HSE03 run on CuMoO4 (space group Cmcm), +2.4% uniaxial strain along [100], other dimensions held finished: maximum spin magnetic moment on a single atom = 0.767 Bohr magnetons
sX-LDA run on rhombohedral LaCuF6 (space group #148) finished: maximum spin magnetic moment on a single atom = 1.385 Bohr magnetons
LDA run on monoclinic neptunium disilicide (space group #15), +3% isotropic strain within the (001) plane (remark: doubtful: the result may have an error that comes from the set-up or the analysis) finished: maximum spin magnetic moment on a single atom = 3.372 Bohr magnetons
HSE03 run on hexagonal gadolinium oxysulfide (space group #164), +1.5% isotropic strain within the (11-20) plane finished: maximum spin magnetic moment on a single atom = 6.849 Bohr magnetons [experimental value: unstrained Gd2O2S (P-3m1): ordered moment = 6.78 μB (powder, for Gd, 1.8 K, magnetisation plateau above 12 T)]
HSE06 run on Ba2UCrO6 (space group Fm-3m) finished: maximum spin magnetic moment on a single atom = 2.809 Bohr magnetons
rVV10 run on monoclinic U2N3I3 (space group #6) finished: maximum spin magnetic moment on a single atom = 0.141 Bohr magnetons
PBEsol run on monoclinic SrV2MoO8 (space group #12), -1.5% isotropic strain within the (010) plane finished: maximum spin magnetic moment on a single atom = 0.929 Bohr magnetons, energy relative to the unstrained structure = 2.374 meV/atom, ⟨σ_∥⟩ (tension positive) = -1.520 GPa
HSE12 run on cubic CsCoBr3 (space group #221) (remark: not the ground state) finished: maximum spin magnetic moment on a single atom = 2.738 Bohr magnetons
r2SCAN run on CsMnCl3 (space group Pm-3m), -3% biaxial strain in the (001) plane finished: maximum spin magnetic moment on a single atom = 4.321 Bohr magnetons
HSE06 run on trigonal Ba5V5O14 (space group #164), at p = 4 GPa (remark: doubtful) finished: maximum spin magnetic moment on a single atom = 2.183 Bohr magnetons
r²SCAN+D3(BJ) run on monoclinic VCdBr4 (space group #12), parallel spins finished: maximum spin magnetic moment on a single atom = 2.568 Bohr magnetons
r2SCAN run on monoclinic MgMnW2O8 (space group #3), uud state finished: maximum spin magnetic moment on a single atom = 4.057 Bohr magnetons, energy difference ΔE with respect to the FM-initialised solution = -8.255 meV per Mn atom
PBEsol run on L10 PtMn, +2% isotropic strain within the (100) plane finished: maximum spin magnetic moment on a single atom = 3.586 Bohr magnetons, energy relative to the unstrained structure = 14.17 meV/atom, ⟨σ_∥⟩ (tension positive) = 7.989 GPa [experimental value: unstrained PtMn (tetragonal, P4/mmm): ordered moment = 4.3 μB (for Mn, 290 K)]
HSE06 run on ScCrO4 (space group I41/amd), spins alternating (001) planes finished: maximum spin magnetic moment on a single atom = 0.991 Bohr magnetons
TASK run on tetragonal EuFCl (space group #129) finished: maximum spin magnetic moment on a single atom = 6.625 Bohr magnetons
LDA+U run on BaCoF6 (space group R-3m) finished: maximum spin magnetic moment on a single atom = 3.499 Bohr magnetons
LDA run on monoclinic CaMnCl4 (space group #10) finished: maximum spin magnetic moment on a single atom = 4.426 Bohr magnetons
DD-PBE0 run on trigonal KCdCrBr6 (space group #149) finished: maximum spin magnetic moment on a single atom = 3.050 Bohr magnetons
PBEsol run on tetragonal Pb4MnSe4Te (space group #82) finished: maximum spin magnetic moment on a single atom = 4.130 Bohr magnetons
PBEsol run on tetragonal Rb2NaHoF6 (space group #87) finished: maximum spin magnetic moment on a single atom = 3.857 Bohr magnetons
PBEsol+U+SOC run on AmBr2 (space group P21/c) finished: maximum spin magnetic moment on a single atom = 6.833 Bohr magnetons, maximum on-site orbital magnetic moment (absolute value) = 0.157 Bohr magnetons
PBEsol+U run on monoclinic MnHgF2 (space group #12) finished: maximum spin magnetic moment on a single atom = 4.694 Bohr magnetons
rev-vdW-DF2 run on orthorhombic MnGeO2 (space group #36), +1% isotropic strain within the (010) plane finished: maximum spin magnetic moment on a single atom = 4.126 Bohr magnetons, energy relative to the unstrained structure = 0.719 meV/atom, ⟨σ_∥⟩ (tension positive) = 1.077 GPa
OFR2 run on rhombohedral Cs2FeSe2O6 (space group #166) finished: maximum spin magnetic moment on a single atom = 3.586 Bohr magnetons
PBEsol run on orthorhombic Co2PdSiO4 (space group #42) finished: maximum spin magnetic moment on a single atom = 2.261 Bohr magnetons
WC run on MnHg3Se4 (space group P-43m), spins alternating (110) planes finished: maximum spin magnetic moment on a single atom = 4.269 Bohr magnetons
PBEsol run on orthorhombic Co2Ir3Al4 (space group #47), 120-degree spiral spin configuration finished: maximum spin magnetic moment on a single atom = 1.758 Bohr magnetons
HSE06 run on orthorhombic Ti3VO8 (space group #71), constrained to the HfTi3O8 lattice finished: maximum spin magnetic moment on a single atom = 0.902 Bohr magnetons
r2SCAN run on tetragonal IrMn (space group #123), under +3.6% shear between [110] and [001] (remark: doubtful: the result may have an error that comes from the set-up or the analysis) finished: maximum spin magnetic moment on a single atom = 3.447 Bohr magnetons
PBEsol run on tetragonal Na3MoO4 (space group #121), constrained to the Na3CrO4 lattice finished: maximum spin magnetic moment on a single atom = 0.601 Bohr magnetons
HSE06 run on tetragonal CdCuO2 (space group #122) finished: maximum spin magnetic moment on a single atom = 0.629 Bohr magnetons
PBEsol run on trigonal MoRuIrO6 (space group #164) (remark: doubtful: differences from other cells or methods may come from unequal k-meshes, smearings or other settings) finished: maximum spin magnetic moment on a single atom = 1.139 Bohr magnetons